With r²SCAN, we obtain for rock-salt PbSe in Fm-3m a mean atomic volume of 29.5 A^3/atom. Experiment gives it a volume of 28.45 Å³/atom (120 K, diffraction).
Calculations on SrBaOTe in P4/nmm ((1,1) superlattice) with r²SCAN yield a mean atomic volume of 29.8 A^3/atom.